Calculated properties

BaCaO4 [C2/m] / r²SCAN+D3(BJ) / volume: 14.7 Å³/atom
AuNi3 [Pm-3m] / r2SCAN / volume: 12.3 Å³/atom
cobalt monosilicide [Pnma], -1.2% biaxial strain parallel to (001) / GFN1-xTB (tight binding) (remark: doubtful: it relaxed to a cell whose proportions differ from the given one's by over 8%) / volume: 12.4 Å³/atom
Hf2 N1 Pd1 [R-3m] / PET-OMat-S (machine-learned potential) / volume: 15.4 Å³/atom
Au2 Cu1 In1 Sb2 [R3m] / HSE06 / volume: 23.0 Å³/atom
silver aluminum disulfide [R-3m] / r2SCAN / volume: 19.6 Å³/atom; vs measured: AgAlS2 (P3m1): volume 18.14 Å³/atom (diffraction)
scandium monosilicate [Cmc2_1] / HSE06 / volume: 11.5 Å³/atom
Ag1 S2 Sc1 [P-4m2] / PBEsol / volume: 23.1 Å³/atom
ordered Ba0.5Sr0.5SnSe2 [P2/m] / r2SCAN / volume: 30.9 Å³/atom
As1 P1 Te3 [P2/m] / rVV10 / volume: 28.5 Å³/atom
MgVPd2 [P4/mmm] / HSE06 / volume: 14.6 Å³/atom
In2SeS [Pmn21] / r2SCAN / volume: 26.4 Å³/atom
F6 Li1 Rb2 Sc1 [Fm-3m] / HSE06 / volume: 14.7 Å³/atom
Al4 Cd1 P4 Se1 [R3m] / r²SCAN+D4 / volume: 21.6 Å³/atom
wurtzite boron monophosphide, ε_[0001] = -1.2%, uniaxial / GFN1-xTB (tight binding) / volume: 11.9 Å³/atom; vs measured: unstrained BP (F-43m): volume 11.77 Å³/atom (diffraction)
Y2ScInN4 [P4mm], -1% biaxial strain in the (001) plane / r2SCAN / volume: 13.3 Å³/atom
C1 Ge2 [Imm2] / GFN1-xTB (tight binding) / volume: 16.1 Å³/atom
tetragonal perovskite potassium niobium oxide / MACE-MPA-0 (machine-learned potential) / volume: 13.7 Å³/atom; vs measured: volume 12.98 Å³/atom (diffraction)
ordered ZnS0.75Se0.25 [P3m1] / TPSS / volume: 20.5 Å³/atom
Ga1 Hf2 Zn1 [Fm-3m] / PET-MAD-S 1.6 (machine-learned potential) / volume: 17.7 Å³/atom
Ag1 Ge2 Pt7 [Cm] / SevenNet-0 (machine-learned potential) (remark: doubtful: it relaxed to a cell whose proportions differ from the given one's by over 8%) / volume: 16.5 Å³/atom
SrNiCuSi [R3m] / PBEsol / volume: 18.5 Å³/atom
Ca1 Mg1 Sb1 [I4/mmm] / MS-PBEl / volume: 27.5 Å³/atom
ordered Cs1.5Rb0.5AuP [Pm] / PBEsol+U / volume: 32.7 Å³/atom